When Mo₆Ta₅Hf (Immm) is calculated with r2SCAN+rVV10, the D_calc is 13.74 g/cm3, the formation energy ΔEcp relative to the most competing phases is 34 meV/atom, the cohesion energy is 7.19 eV atom⁻¹ and the D(EF) is 0.82 per eV per atom.

When Zn₄YCa₃ (Amm2) is calculated with DFT-r2SCAN, the enthalpy of formation is -0.25 eV atom⁻¹.

In the lab, Ni2Er7Te2 (Imm2) shows a volume of 25.26 Å³/atom (110 K, diffraction). We ran r2SCAN+rVV10 on Ni₂Er₇Te₂ (Imm2) and found that its volume per atom is 24.9 Å³/atom.

We ran r2SCAN with independent particles and HSE06's gap, where absorption reaches 1 per μm on AlCdCuTe₃ (Cc) and found that its photon energy at which the absorption coefficient reaches 1 μm⁻¹ is 1.86 eV.

We ran r2SCAN+rVV10 on ordered Hg₀.₈Zn₀.₂Te (112̄6) (R3m) and found that its surface energy σ is 0.35 J m-2.

We ran HSE06+D3 on CuSiAsTe (R3m) and found that its theoretical band gap is 0.00 eV.

When TaCuO₃ (C2/m) is calculated with PBE0, the net spin moment is 0.00 μ_B/atom.

We ran DFT-r2SCAN on HgAg₂SiTeS₃ (Cm) and found that its r2SCAN λep at a hole doping of 0.1 h⁺/atom is 0.30, its logarithmic average phonon frequency ω_log at 0.1 holes per atom in r2SCAN is 8.3 meV, its superconducting Tc from an anisotropic r2SCAN calculation at a hole concentration of 0.1 per atom is 0.0 K and its superconducting Tc at 0.1 holes/atom (r2SCAN) is 0.0 K.

When CrLaSbO₆ (Cc) (temperature: 300) is calculated with DFT-HSE06 (remark: without scattering by spins), the lattice thermal conductivity along the most conductive direction at 300 K from the Boltzmann transport equation with HSE06 is 4.62 W/(m K), the average isotopically pure lattice thermal conductivity at 300 K (BTE, HSE06) is 4.26 W/(m K), the phonon thermal conductivity along a at 300 K from the BTE with HSE06 force constants is 4.62 W/(m K), the lattice thermal conductivity κb at 300 K from HSE06 BTE calculations is 4.38 W/(m K) and the HSE06 κph(300 K) along the crystallographic c axis from the Peierls–Boltzmann equation is 3.76 W/(m K).

Experiment gives W (Im-3m) a mean surface energy of 2.9 J/m² (crystal-vapour). When bcc W (211) is calculated with DFT-r2SCAN, the surface energy σ is 3.73 J m-2.

When chalcopyrite NaPN₂ is calculated with DFT-HSE06, the theoretical band gap is 6.16 eV.

We ran DFT-r2SCAN on NiSc₃C₄ (Immm) and found that its net spin moment is 0.00 μ_B/atom.

When Gd₃Sb₅O₁₂ (I4̄3m) is calculated with DFT-r2SCAN, the K0 is 68 GPa.

We ran HSE06+D3 on Sb₂OSe₂ (P4/nmm) and found that its net spin moment is 0.00 μ_B/atom.

In the lab, SnSrO3 (Pnma) shows an optical gap of 3.88 eV (orthorhombic, powder, UV-Vis reflectance). When perovskite SnSrO₃ (Pnma) is calculated with G0W0 with spin-orbit coupling, the theoretical band gap is 4.09 eV.

We ran DFT-r2SCAN on AuCo₂Dy₅ (I4/mcm) and found that its D_calc is 10.16 g/cm3, its formation energy ΔEcp relative to the most competing phases is 24 meV/atom and its D(EF) is 0.74 per eV per atom.

When Na₅AsS₄Br₂ (031) (Amm2) is calculated with r2SCAN+rVV10 (remark: perhaps lowered by a distortion), the surface energy σ is 0.36 J m-2.

When GaCoLa₂O₆ (R3̄) is calculated with r2SCAN+U, the D_calc is 7.34 g/cm3 and the formation energy ΔEcp relative to the most competing phases is -3 meV/atom.

When Sc2O2Se (P63/mmc) is calculated with DFT-r2SCAN, the D_calc is 4.66 g/cm3, the formation energy ΔEcp relative to the most competing phases is 0 meV/atom and the cohesion energy is 6.48 eV atom⁻¹.

When PtBaSi (P2₁3) is calculated with DFT-r2SCAN, the modulus of rigidity is 31 GPa and the elastic modulus is 83 GPa.

When GaV₅C₂ (103) (Immm) is calculated with DFT-r2SCAN, the surface energy σ is 2.58 J m-2.

We ran DFT-r2SCAN on Zn₇Ag₆ (112̄6) (R3̄m) and found that its WF is 4.31 eV.

When AlGaMgS₄ (I4̄) is calculated with r2SCAN+rVV10, the enthalpy of formation is -1.23 eV atom⁻¹.

We ran DFT-r2SCAN on TaZr₅N₆ (C2/m) and found that its theoretical band gap is 0.00 eV.